Computed values

1. NiZn₆ (Cmcm): DFT (r2SCAN) volume per atom 13.9 A^3/atom
2. Ni₂VTe₃ (P6₃/mmc): DFT (r2SCAN) modulus of elasticity in shear 33 GPa, modulus of elasticity 84 GPa
3. bismuth orthoborate (BiBO₃) (P2₁/c), V_O× defect, under oxygen-rich conditions: DFT (r2SCAN) formation enthalpy 4.85 eV
4. Dy₂SeS (R-3m): DFT (r2SCAN) bulk modulus B_0 93 GPa
5. YMgCo2Ni2 (Imm2): DFT (r2SCAN) volume per atom 14.3 A^3/atom
6. Ba₉Nb₁₀O₃₀ (P-1), (001) slab: DFT (r2SCAN) (remark: on the NbO2 side of (001), next to Nb) r2SCAN activation energy for dissociation of adsorbed CH₄ 1.06 eV, r2SCAN CH₄(g) dissociative chemisorption barrier 0.809 eV, E_FS(CH₄ dissociation, adjacent fragments, r²SCAN) 0.52 eV, energy of the CH₄ dissociation transition state with the r2SCAN functional 0.81 eV
7. Ca₄CoO₆ (R-3c), j: 0.2, double counting: following, kelvin: 600: r2SCAN+DMFT at 600 K with J = 0.2 eV, paramagnetic DMFT long-time local moment along one axis in the paramagnetic state, maximum over sites 0.85 Bohr magnetons
8. L12 ZrPt3 (Pm-3m), (221) surface: DFT (r2SCAN) vacuum work function 4.54 eV
9. CePd2Ga2 (P4/nmm): DFT (r2SCAN) (remark: the magnetic order is undecided) maximum local moment m_max 1.00 Bohr magnetons, magnetization 0.14 T, absolute DOS spin polarization at E_F 6 %
10. CaTh₂As₃ (Immm): r2SCAN+rVV10 crystallographic density D_x 7.50 g cm⁻³, cohesive energy of the solid 5.62 eV/atom, DOS(E_F) 0.345 per eV per atom
11. Cr₂VO₆ (P4₂/mnm): DFT (r2SCAN) proportion of the equilibrium crystal habit covered by {001} faces 1 %
12. samarium oxyiodide (SmOI) (P4/nmm): r2SCAN+rVV10 volume per atom 24.6 A^3/atom
13. Sr₂PdIn₃ (Cm), (20-1) slab: DFT (r2SCAN) (remark: on the first side of (20−1), C next to Sr, H to Pd and Sr) r2SCAN activation energy for dissociation of adsorbed CH₄ 1.25 eV, r2SCAN CH₄(g) dissociative chemisorption barrier 1.091 eV, energy of the CH₄ dissociation transition state with the r2SCAN functional 1.09 eV
14. gadolinium hafnate (Gd₂Hf₂O₇) (Fd-3m), (110) slab: the study of adsorption in HSE06 (starting from r2SCAN's structures) energy of adsorption of H₂O from the Heyd–Scuseria–Ernzerhof (HSE06) functional -0.93 eV
15. MnP-type NiSi (Pnma): DFT (r2SCAN) bulk modulus B_0 181 GPa [observed: bulk modulus 165 GPa (powder, 300 K, synchrotron X-ray diffraction in a diamond anvil cell)]
16. Li₃Pd₅ (Cmmm): DFT (r2SCAN) modulus of elasticity in shear 31 GPa, modulus of elasticity 83 GPa
17. Ag₂Au₂Zn (C2/c): DFT (r2SCAN) bulk modulus B_0 122 GPa
18. Ni₂RhB (Pnma): DFT (r2SCAN) volume per atom 10.0 A^3/atom
19. Zn₂GaPN₄ (I-4): HSEsol formation enthalpy -0.62 eV/atom
20. ZnInAlO₄ (Cmcm), Fe_Zn defect: the study of a defect in HSE06 (with r2SCAN's lattice and size correction) donor ionisation energy E_C − E_D calculated with HSE06 1.31 eV, deepest defect level from the nearest band edge (HSE06) 1.31 eV
21. Sc₃Ir₄Al (Pmmm), (112) slab: DFT (r2SCAN) vacuum work function 4.31 eV
22. K6OTe2 (P-3m1): hybrid DFT (HSE06) computed E_g^dir 2.65 eV
23. BaNb₄O₆ (P4/mmm), V_O× defect: DFT (r2SCAN) total magnetic moment change ΔM upon vacancy formation 0.00 Bohr magnetons
24. MgCu4Sn (F-43m), (210) surface: DFT (r2SCAN) E_surf 1.45 J m⁻²
25. KBiS2 (R-3m): r2SCAN+rVV10 net spin moment 0.00 Bohr magnetons per atom
26. Sc2V2O7 (C2/m): r2SCAN+U+rVV10 net spin moment 0.18 Bohr magnetons per atom
27. La₄Bi₂S₉ (Pnma): r2SCAN+rVV10 net spin moment 0.00 Bohr magnetons per atom
28. Cd2Ge2As3P (C2): DFT (r2SCAN) crystallographic density D_x 5.30 g cm⁻³, E_compound − E_competing phases 2 meV/atom, cohesive energy of the solid 2.89 eV/atom
29. MgCdSeS (Pca21): DFT (r2SCAN) bulk modulus B_0 55 GPa
30. Ba2Fe6O11 (Pnnm), interstitial Mg: r2SCAN+U (remark: with one Fe atom pushed out of its site, with the framework broken) binding energy for single-Mg insertion 1.65 eV
31. yttrium dodecaboride (YB₁₂) (Fm-3m), (110) slab: r2SCAN+rVV10 vacuum work function 3.63 eV [observed: YB12 (Fm-3m): work function 4.59 eV (298 K)]
32. Ag₁₆InB₁₅Se₃₂ (I-4), (102) slab: DFT (r2SCAN) E_surf 0.25 J m⁻²